According to PET-OMat-S (machine-learned potential), tetragonal LiCdPS4 [I-4, #82] has a mean lattice thermal conductivity at 300 K of 1.998 W/(m K), a lattice thermal conductivity across the c axis at 300 K of 1.918 W/(m K), a lattice thermal conductivity along the c axis at 300 K of 2.157 W/(m K) and a mean lattice thermal conductivity at 300 K with a single isotope of each element of 2.007 W/(m K).

At the PET-OMat-S (machine-learned potential) level, cubic Li2CuSb [F-43m, #216] shows a mean lattice thermal conductivity at 300 K of 2.668 W/(m K) and a mean lattice thermal conductivity at 300 K with a single isotope of each element of 2.684 W/(m K).

According to PET-MAD-S 1.6 (machine-learned potential), tetragonal Li2CN2 [I4/mmm, #139] (sheared by +5.4% between the [100] and [001] axes) has a mean lattice thermal conductivity at 300 K of 14.35 W/(m K), a lattice thermal conductivity across the c axis at 300 K of 16.15 W/(m K), a lattice thermal conductivity along the c axis at 300 K of 10.74 W/(m K) and a mean lattice thermal conductivity at 300 K with a single isotope of each element of 14.60 W/(m K).

According to PET-MAD-S 1.6 (machine-learned potential), MgMoN2 [P63/mmc] (-1% biaxial strain in the (0001) plane) has a mean lattice thermal conductivity at 300 K of 55.82 W/(m K), a lattice thermal conductivity across the c axis at 300 K of 68.81 W/(m K), a lattice thermal conductivity along the c axis at 300 K of 29.86 W/(m K) and a mean lattice thermal conductivity at 300 K with a single isotope of each element of 69.84 W/(m K).

At the PET-OMat-S (machine-learned potential) level, zinc-blende Si0.5Ge0.5 shows a mean lattice thermal conductivity at 300 K of 112.8 W/(m K) and a mean lattice thermal conductivity at 300 K with a single isotope of each element of 158.1 W/(m K).

At the PET-MAD-S 1.6 (machine-learned potential) level, cubic CaF2 (uniaxially strained by +1.5% along [001]) shows a mean lattice thermal conductivity at 300 K of 8.152 W/(m K), a lattice thermal conductivity across the c axis at 300 K of 7.928 W/(m K), a lattice thermal conductivity along the c axis at 300 K of 8.601 W/(m K) and a mean lattice thermal conductivity at 300 K with a single isotope of each element of 8.187 W/(m K). Measurements on unstrained CaF2 (Fm-3m) find a thermal conductivity of 10.1 W/(m K) (300 K). Measurements on unstrained CaF2 (cubic, Fm-3m) find a thermal conductivity of 10 W/(m K).

At the PET-OMat-S (machine-learned potential) level, wurtzite ZnSe [P63mc, #186] (pressure: 1 GPa) shows a mean lattice thermal conductivity at 300 K of 14.84 W/(m K), a lattice thermal conductivity across the c axis at 300 K of 14.59 W/(m K), a lattice thermal conductivity along the c axis at 300 K of 15.33 W/(m K) and a mean lattice thermal conductivity at 300 K with a single isotope of each element of 15.54 W/(m K). In experiments on ZnSe (F-43m) at ambient pressure, the thermal conductivity is 18 W/(m K) (polycrystal, CVD). In experiments on ZnSe (sphalerite, F-43m) at ambient pressure, the thermal conductivity is 19 W/(m K).

According to PET-OMAD-S (machine-learned potential), trigonal ordered Sc0.25Al0.75N [P3m1, #156] has a mean lattice thermal conductivity at 300 K of 92.12 W/(m K), a lattice thermal conductivity across the c axis at 300 K of 114.4 W/(m K), a lattice thermal conductivity along the c axis at 300 K of 47.51 W/(m K) and a mean lattice thermal conductivity at 300 K with a single isotope of each element of 92.19 W/(m K).